Computed values

formula; space group; case; functional; remark; volume [Å^3/atom]; lab value
double perovskite NaLa2TaO6; -; -0.8% biaxial strain in the (010) plane; r2SCAN meta-GGA; -; 14; -
tetragonal Be1 Mg1 Se2; I-42d; -; r2SCAN+D3(BJ)-ATM; -; 21; -
SrAuAs; P63/mmc; -; HISS; -; 25; -
orthorhombic strontium orthoplumbate; Pbam; -; r2SCAN meta-GGA; -; 16; volume = 15.47 Å³/atom (diffraction)
triclinic Bi3 In2 Sb1 Te2; P1; -; PET-OMat-S (machine-learned potential); -; 34; -
rhombohedral Ge3 Si1; R3m; -; HISS; -; 22; -
monoclinic tetraarsenic pentasulfide; P21/m; -; r2SCAN+D3(BJ); -; 25; volume = 25.16 Å³/atom (diffraction)
tetragonal calcium tungsten oxide; I41/a; -; PET-OMat-S (machine-learned potential); -; 14; volume = 13.04 Å³/atom (298 K, diffraction)
RhSn2; I4/mcm; +2% biaxial strain in the (110) plane; MS-B86bl; -; 20; unstrained RhSn2 (I4/mcm): volume = 19.25 Å³/atom (diffraction)
cubic Au1 Ir1 V6; Pm-3; -; r2SCAN+rVV10; -; 14; -
tetragonal Nb1 Pd6 Sb1; P4/mmm; -; DFT (PBEsol); -; 15; -
hexagonal Cu6 Ga1 Ge1; P-6m2; -; r2SCAN+SOC; -; 12; -
trigonal Ge1 Si3; P3m1; -1.2% biaxial strain in the (0001) plane; DFT (PBEsol); -; 20; -
monoclinic Ag2 Au1 Cu2; Cm; -; r2SCAN meta-GGA; -; 15; -
trigonal Fe2 Sb2 Sr1; P-3m1; -; HSE12s; doubtful: it relaxed to a cell whose proportions differ from the given one's by over 8%; 27; -
orthorhombic Mo2 N3 V1; Amm2; -; HSE06 hybrid DFT; -; 9; -
rhombohedral F6 Na1 Rh1; R-3; -; r2SCAN meta-GGA; -; 14; -
tetragonal Co1 Mn4 Mo6 Pd1; I4/mmm; -; r2SCAN meta-GGA; -; 13; -
LuScTe2BrCl; Pmm2; -3% biaxial strain in the (001) plane; r2SCAN+D3(BJ); -; 30; -
wurtzite-stannite MgCu2SiSe4; -; -; PET-MAD-S 1.6 (machine-learned potential); -; 22; volume = 21.98 Å³/atom (293 K, diffraction)
rock-salt tin monoselenide; -; -; PET-OMAD-S (machine-learned potential); -; 26; volume = 27.27 Å³/atom (diffraction)
monoclinic As4 Co3 Rh1; Pm; -; optB88-vdW; -; 14; -
orthorhombic F3 K1 Li2; Immm; -0.8% biaxial strain in the (010) plane; HISS; -; 11; -
GdIr2Si2; I4/mmm; +2% biaxial strain in the (001) plane; HSE06 hybrid DFT; -; 17; -
rhombohedral Ge1 S3 Zn1; R-3; -; HSE06 hybrid DFT; -; 20; -
orthorhombic As3 Ga5 N2; Imm2; -; PET-MAD-S 1.6 (machine-learned potential); -; 17; -
monoclinic Cu2 Ga1 Ni1 Pt2; P2/m; -; HSE06 hybrid DFT; -; 13; -
rhombohedral Au1 Sc1 Te2; R3m; -; DFT (PBEsol); -; 28; -
orthorhombic In2 Te1; Cmcm; -; r2SCAN+SOC; -; 31; -
tetragonal Mg1 Ru2 W1; P4/mmm; -; DFT (PBEsol); -; 15; -
AlB2-type hafnium diboride; -; -; PET-MAD-S 1.6 (machine-learned potential); -; 10; volume = 9.90 Å³/atom (diffraction)
triclinic Co1 Rh3 Ta2; P-1; -; DFT (PBEsol); -; 14; -